According to r²SCANh, tetragonal ordered In0.2Al0.8P (space group I-4, no. 82) has a calculated Eg of 2.5 eV.

At the DFT-r2SCAN level, MgZrCu2 (space group P4/mmm) (no spin) shows a calculated Eg of 0.0 eV.

At the DFT-r2SCAN level, monoclinic B1 Ca3 N4 Sc1 (space group C2/m, no. 12) shows a calculated Eg of 1.5 eV.

At the DFT-PBE level, SrSi(BO3)2 (space group R-3) shows a calculated Eg of 5.5 eV.

At the DFT-HSE06 level, Pd3SeS5 (space group P21) shows a calculated Eg of 1.4 eV.

At the r²SCAN0 level, tetragonal Be1 F3 Li1 (space group I4_1/a, no. 88) shows a calculated Eg of 12.3 eV.

According to DFT-HSE06, orthorhombic Be1 Li4 N2 (space group Immm, no. 71) has a calculated Eg of 1.8 eV.

At the PBE+U level, monoclinic Ba2 Co1 O6 Sb1 (space group C2/c, no. 15) shows a calculated Eg of 1.0 eV.

According to r²SCAN+rVV10, trigonal Ba2 Rh1 Se6 Ta1 (space group P-3m1, no. 164) has a calculated Eg of 0.5 eV.

According to rev-vdW-DF2, monoclinic Br1 Cl3 O1 (space group P2_1/m, no. 11) has a calculated Eg of 1.0 eV.

At the DFT-r2SCAN level, hexagonal O3 Rb1 Ru1 (space group P6_3/mmc, no. 194) shows a calculated Eg of 1.2 eV.

At the an optimally tuned hybrid with spin-orbit coupling level, tetragonal In1 O6 Sr2 Ta1 (space group I4/m, no. 87) shows a calculated Eg of 6.6 eV. Measurements on In1 O6 Sr2 Ta1 (P21/c) find a band gap of 3.84 eV (powder, diffuse reflectance).

According to DFT-HSE06, BaCdO2 (space group P4/mmm) has a calculated Eg of 0.0 eV.

According to DFT-r2SCAN, monoclinic B2 Cd1 O4 (space group C2, no. 5) has a calculated Eg of 4.1 eV.

At the r²SCANh level, AgBS2 (space group I-42d) shows a calculated Eg of 3.0 eV.

According to DFT-PBE, ZnP2O6 (space group I4122) has a calculated Eg of 4.8 eV.

At the DFT-r2SCAN level, hexagonal F2 Hg1 (space group P-6m2, no. 187) shows a calculated Eg of 0.7 eV.

At the r²SCAN+D3 level, monoclinic MgBr2·9H2O (space group C2/c, no. 15) shows a calculated Eg of 5.1 eV.

At the DFT-r2SCAN level, K3NbO4 (space group I-42m) shows a calculated Eg of 4.4 eV.

According to DFT-HSE06, monoclinic Bi1 I1 O4 (space group C2/m, no. 12) has a calculated Eg of 3.6 eV. In the lab, Bi1 I1 O4 (Pca21) shows an optical gap of 3.27 eV (indirect, hydrothermal photocatalyst powder, UV-vis diffuse reflectance Tauc).

At the DFT-HSE06 level, orthorhombic Ca2 Mg1 P2 (space group Ibam, no. 72) shows a calculated Eg of 2.1 eV.

According to DFT-PBE, tetragonal Fe1 Te2 Ti5 (space group I4/mcm, no. 140) has a calculated Eg of 0.0 eV.

At the DFT-r2SCAN level, HgVO3 (space group C2/m) shows a calculated Eg of 2.3 eV.

According to DFT-r2SCAN, orthorhombic Cs1 Ni1 Sc1 Te3 (space group Cmcm, no. 63) has a calculated Eg of 0.0 eV.

According to DFT-PBE, monoclinic Fe(SO4)(OH) has a calculated Eg of 0.8 eV.

According to r²SCAN+U, NiCoGeO4 (space group Imma) has a calculated Eg of 1.9 eV.

At the DFT-PBE level, orthorhombic Ba1 Cs4 Eu1 Te4 (space group I222, no. 23) shows a calculated Eg of 0.3 eV.

According to DFT-HSE06, monoclinic Ba1 Cl1 N3 (space group P2_1/m, no. 11) has a calculated Eg of 5.4 eV.

At the DFT-HSE06 level, BaPdC2 (space group P4/nmm) shows a calculated Eg of 1.5 eV.

At the DFT-r2SCAN level, hexagonal Au2 Bi2 U1 (space group P6_3/mmc, no. 194) shows a calculated Eg of 0.0 eV.

According to DFT-HSE06, LiThON (space group R-3m) has a calculated Eg of 4.4 eV.

According to r²SCAN+rVV10, tetragonal Ac1 Bi2 Cl1 O4 (space group P4/mmm, no. 123) has a calculated Eg of 1.5 eV.